Calculated properties

compound	space group	system	method	remark	result	observed
barium platinum silicide (BaPt2Si)	Pmmn, No. 59	-	DFT-r2SCAN	-	formation energy -0.92 eV/atom	-
Mn5CoSn6 intermetallic	Immm, No. 71	-	HSE12s	-	calculated band gap 0.00 eV	-
MnCuCo4Sn2 intermetallic	P4/mmm, No. 123	-	WC	-	net magnetic moment 0.66 μB/atom	-
MgCdHg2Te4	Pmm2	-	DFT-r2SCAN	-	volume 35.0 Å³/atom	-
Sb2CuTe4	P3m1, No. 156	-	r²SCAN+rVV10	-	density 6.444 g/cm³; mean distance to the nearest neighbour 2.799 Å; lattice constant a 4.033 Å; lattice constant c 14.95 Å; mean distance from the Cu site to its 4 nearest neighbours 2.537 Å	-
CsIBr6	P-1	-	DFT-PBEsol	doubtful	mean electron effective mass 0.72 m_e	-
Ag8In3Sn	R3m	-	PET-MAD-S 1.6 (machine-learned potential)	without LO-TO splitting	highest zone-center phonon frequency 230 cm-1	-
cadmium iron oxide (CdFe2O4)	Imma, No. 74	at the lattice parameters of MgFe2O4	DFT-PBEsol	-	bulk modulus 232 GPa	-
Mn2Fe3Al4 intermetallic	P-3m1, No. 164	at 8 gigapascals	PBEsol+SOC	-	calculated band gap 0.00 eV	-
titanium nitride (TiN2)	Pnnm, No. 58	at the lattice parameters of RuN2	DFT-PBEsol	-	calculated band gap 0.00 eV	-
Cd6S4SeTe	P3m1, No. 156	-	Stillinger-Weber (force field)	-	lowest optical phonon at the zone centre (negative if imaginary) 36.28 cm⁻¹	-
Co4AgAl5 intermetallic	P4/mmm, No. 123	-	MACE-MPA-0 (machine-learned potential)	without LO-TO splitting	highest zone-center phonon frequency 362 cm-1	-
C7H3F2N	P21/m, No. 11	at 3 gigapascals	HSE06+D3(BJ)	without LO-TO splitting	highest zone-center phonon frequency 3299 cm-1	-
Ca2In intermetallic	Pnma, No. 62	biaxial ε_∥ = +2%, (001) plane	DFT-r2SCAN	-	lattice constant a 7.397 Å; lattice constant b 5.477 Å; lattice constant c 9.827 Å; density 3.253 g/cm³; mean distance to the nearest neighbour 3.264 Å; shortest distance from Ca to its first shell of neighbours 3.210 Å	Ca2In (Pnma): a = 7.275, b = 5.371, c = 9.99 Å (diffraction, on the paper's own axes)
CaAuIn3	I4mm	-	DFT (LDA)	-	density of states within about 0.2 eV of the Fermi level 0.347 states/eV per atom	-
MgHfPtZn intermetallic	P-42m, No. 111	-	r²SCAN+SOC	doubtful: it includes the strain energy of another functional's geometry	energy relative to the F-43m order 29.30 meV/atom	-